First-principles data

compound; space group; case; method; computed band gap [eV]; expt.
HfSSe; P3m1; +1.5% shear strain between [1-100] and [11-20]; HSE; 1.32; -
WSeTe; -; sheet; DFT-LDA; 1.24; -
tetragonal ZrCoP2; P4/nmm; -; GGA-PBEsol; 0.00; -
thortveitite-type In2Ge2O7; -; -; GW (G₀W₀@PBE); 3.23; band gap 4.43 eV
low cristobalite (SiO2); -; +6.75% shear deformation between [001] and [100]; HSE; 7.46; unstrained SiO2 (hexagonal, P3121): band gap 8.9 eV (direct)
monoclinic SnGe3O8; P2; -; GW (G₀W₀@PBEsol); 3.39; -
ZnO; P42/mnm; at 6 GPa; HSE06@PBE; 2.71; ZnO (phase not stated) at ambient pressure: band gap 3.37 eV (direct, bulk, approximate)
LiCl; P63mc; +0.8% uniaxial strain along [0001]; GGA-PBE; 5.96; unstrained LiCl (NaCl structure, Fm-3m): band gap 9.5 eV (approximate value)
tetragonal TiZrPb2O6; P4/mmm; using the Ba2ZrTiO6 cell parameters; PBE0; 4.02; -
monoclinic AlCuCl2Br2; Cm; uniaxial ε_[010] = +2%, ε⊥ = 0; DFT-LDA; 1.31; unstrained AlCuCl2Br2 (alloy, P-42c): optical gap 4.39 eV (diffuse reflectance onset)
monoclinic ZnPbS2; Cm; -; GGA-PBEsol; 1.00; -
rhombohedral ZnCd4Mg2Se7; R3m; -; GGA-PBE; 1.13; -
Bi4P2Te5Se; P3m1; +1% biaxial strain in the (10-10) plane; DFT-LDA; 0.00; -
ScInGeS; P3m1; -; vdW-DF-cx; 0.00; -
cubic BiNa3Se3; P213; under 1 GPa; HSE; 2.48; -
trigonal MoWCr2N4; P3m1; -; DFT-LDA; 0.00; -
pyrochlore Sn2Gd2O7; -; (001) biaxial strain, ε = -1.5%; GGA-PBE; 2.70; unstrained Sn2Gd2O7 (Fd-3m): band gap 4.9 eV (experimental value quoted from Pei et al.)
K2OsI5Br; I4mm; -; RPBE; 0.00; -
orthorhombic VHfSe4; Cmmm; uniaxial strain ∥ [100]: +3%; DFT-LDA; 0.00; -
CaSnPbCl6; P312; -; revTPSS; 3.06; -
RbTi2PCl6; P4/mmm; on the lattice of RbZr2PCl6; GGA-PBEsol; 0.00; -
galena (PbS); -; -; GGA-PBEsol; 0.33; band gap 0.41 eV (cubic, 298 K)
orthorhombic Hf3GeO8; Cmmm; under 3 GPa; r²SCAN; 1.98; -
SnZnO2; P4mm; -; DFT-LDA; 1.45; -